Calculated properties

Y2Sc5N7(001) surface (space group C2/m, no. 12) (14.3 Å thick) was studied in HISS+SOC, where its calculated minimum direct band gap equals 1.991 eV. Within HISS, the (11-20) surface of LaPbSbO6 (space group P312) (10.9 Å film) is found to have a calculated minimum direct band gap of 3.968 eV. CdI2 (space group P-3m1, no. 164) was studied in HSE06+D3, where its calculated minimum direct band gap equals 3.424 eV. In experiments on CdI2 (P63mc), the smallest direct gap is 3.8 eV (at an unstated temperature, by optical reflectivity, on a single crystal). Within HSE06 hybrid DFT, Na3BrI2(100) surface (space group Immm, no. 71) (11.0 Å thick) is found to have a calculated minimum direct band gap of 4.240 eV. ordered Ga0.6Al0.4As(100) surface (space group I-4m2, no. 119) (8.0 Å thick) was studied in HSE06 hybrid DFT, where its calculated minimum direct band gap equals 2.178 eV. Experimentally, Ga0.6Al0.4As (alloy, F-43m) has a band gap of 1.92 eV (film, 296 K, band-edge photoluminescence peak energy, composition by AES). SrTiO3(100) surface (space group P21/m, no. 11) (16.1 Å thick) was studied in DFT (PBEsol), where its calculated minimum direct band gap equals 3.466 eV. In experiments on bulk SrTiO3 (Pm-3m), the smallest direct gap is 3.85 eV (spectroscopic ellipsometry at room temperature). ordered MgS0.5Te0.5(110) surface (space group I-42d, no. 122) (6.4 Å thick) was studied in HISS, where its calculated minimum direct band gap equals 3.665 eV. Sr2HfS4(100) surface (space group Pbam, no. 55) (18.2 Å thick) was studied in r2SCAN meta-GGA, where its calculated minimum direct band gap equals 1.875 eV.